Formula; Space group; Case; experiment; Functional; Remark; Result
tetragonal TiSe2; P42/mnm; -; TiSe2 (P-3m1): volume 21.60 Å³/atom (diffraction); DFT-HSE06; -; volume 23 Å3/atom
tetragonal LaRuCuB2; I-4m2; -; -; DFT (LDA); -; volume 14 Å3/atom
rhombohedral TlScF6; R-3; -; -; DFT-r2SCAN; -; "volumetric mass density 4.928 g/cm^3; average nearest-neighbor distance 2.037 angstrom; shortest F–X distance (X in the first shell) 2.018 angstrom; maximum first-shell bond length around fluorine 2.165 angstrom"
orthorhombic LaYO2BrI; Imm2; -; -; HSE06+D3(BJ); -; volume 22 Å3/atom
rhombohedral BaIrCuZn; R3m; -; -; MACE-MPA-0 (machine-learned potential); -; "shear modulus (VRH average) 25.66 GPa; aggregate Young's modulus Y (VRH) 67.73 GPa; elastic stiffness c11 135.1 GPa; elastic stiffness c12 62.91 GPa; elastic stiffness c13 21.57 GPa; elastic stiffness c33 100.4 GPa"
V4Mn2Ir5Ru; I4/mmm; -; -; PET-OMat-S (machine-learned potential); -; max. Γ phonon freq. (computed cell) 244.5 cm-1
orthorhombic Rb2NbSeBr3F2; Fmm2; -; -; mBEEF; -; CBM effective mass 2.28 m_0
GaSb; R-3m; -; GaSb (F-43m): formation enthalpy -41.8 kJ/mol (298 K); DFT (LDA); -; formation energy from the elements -0.1 eV/atom
SrCa2Ga4; Immm; -; -; PET-OMAD-S (machine-learned potential); -; "shear modulus (VRH average) 23.41 GPa; aggregate Young's modulus Y (VRH) 57.47 GPa; Voigt-Reuss-Hill Poisson ratio ν_VRH 0.228; longitudinal sound speed in the polycrystalline material 3.976 km s⁻¹; transverse acoustic velocity v_T in polycrystalline form 2.361 km s⁻¹; Debye temperature from elastic constants 265.4 K"
tetragonal LaBi2O4Br; P4/mmm; -0.8% uniaxial strain along [100]; -; DFT-r2SCAN; -; static k value 32
Al2PAs; P-4m2; at 4 GPa; -; DFT (LDA); -; volume 20 Å3/atom
tetragonal CaMg2Ag4; I4/mmm; -; -; DFT-HSE06; doubtful; N(E) within ~0.2 eV of E_F 0.290 states/eV per atom
rhombohedral GaAl6P6As; R3m; -; -; PET-MAD-S 1.6 (machine-learned potential); -; formation energy from the elements -0.7 eV/atom
TiTeSe2S2; P-1; +1.2% biaxial strain in the (100) plane; -; r²SCAN+D3(BJ); -; volume 24 Å3/atom
orthorhombic FeCo2NiB2; Fmm2; -; -; HISS; -; "N(E) within ~0.4 eV of E_F 0.173 states/eV per atom; spin polarization near the Fermi level 15.43 %; maximum atom-resolved spin moment 3.021 μB"
trigonal In4Al2AsSb5; P3m1; +2% biaxial strain in the (0001) plane; -; DFT-r2SCAN; -; volume 33 Å3/atom
trigonal Sc3As2S; P-3m1; -; -; DFT (LDA); -; volume 18 Å3/atom
hexagonal Sc3RuRh2Ga3; P-62m; -; -; DFT-PBEsol; -; resistivity ρ at 300 K 67 micro-ohm cm
hexagonal NaVI3; P63/mmc; -; -; MACE-MPA-0 (machine-learned potential); not the ground state; "elastic stiffness c11 25.96 GPa; elastic stiffness c12 16.26 GPa; elastic stiffness c13 7.90 GPa; elastic stiffness c33 22.77 GPa; elastic stiffness c44 -8.88 GPa"
monoclinic SnPbSi4C2Ge4; Cm; -; -; DFT-r2SCAN; -; "N(E) within ~0.4 eV of E_F 0.051 states/eV per atom; ΔE_mix vs. P3m1 SnSi2CGe2 and P3m1 PbSi2CGe2 -1.899 meV atom⁻¹"
trigonal In5AlP6; P3m1; -; -; optB88-vdW; -; direction-averaged hole mass m_h (harmonic mean) 0.194 m_0
cubic Lu2NiZn; Fm-3m; -; -; BLYP; -; formation energy from the elements -0.4 eV/atom
rhombohedral CoAgCu3; R3m; -; -; HSE03; -; calculated bandgap energy 0.0 eV
tetragonal SrHg3Ga; I4mm; -1.5% uniaxial strain along [100]; -; HSEsol; -; calculated bandgap energy 0.0 eV
cubic ordered Ba0.75Sr0.25O; Pm-3m; +3% shear strain between [110] and [001]; -; DFT-HSE06; -; calculated bandgap energy 3.4 eV
Ba2PdO4; Cmmm; -; -; DFT (LDA); -; calculated bandgap energy 0.0 eV
orthorhombic MgYScPt2; F222; -; -; DFT-r2SCAN; -; "a 5.827 angstrom; b lattice parameter 5.834 angstrom; c-axis length 12.20 angstrom; volumetric mass density 8.780 g/cm^3; average nearest-neighbor distance 2.780 angstrom; Y–neighbour distance averaged over the 8 closest atoms 3.205 angstrom"
tetragonal Cu2CdTiS4; I-42m; -1% uniaxial strain along [100]; -; DFT-r2SCAN; -; "strain-induced change in total energy 0.250 meV atom⁻¹; uniaxial normal stress (compression negative) -0.395 GPa"
orthorhombic Si4C3Ge; Pmm2; at 6 GPa; -; DFT-r2SCAN; -; N(E) within ~0.2 eV of E_F 0.093 states/eV per atom
cubic BaLa3Pd; Pm-3m; -; -; DFT (LDA); -; "N(E) within ~0.2 eV of E_F 2.363 states/eV per atom; shear modulus (VRH average) 5.56 GPa; aggregate Young's modulus Y (VRH) 15.89 GPa; elastic stiffness c11 52.69 GPa; elastic stiffness c12 29.09 GPa; elastic stiffness c44 3.18 GPa"
Zr2AuZn; Pmmm; -; -; DFT-PBEsol; -; wavenumber of the lowest-lying optical phonon at the Brillouin zone centre (negative if imaginary) 100.0 cm-1
tetragonal Au4Al3; I4/mmm; +1.8% shear strain between [110] and [001]; -; EAM (force field); doubtful: it relaxed to a cell whose proportions differ from the given one's by over 8%; "strain-induced change in total energy 0.518 meV atom⁻¹; shear stress component 0.524 GPa"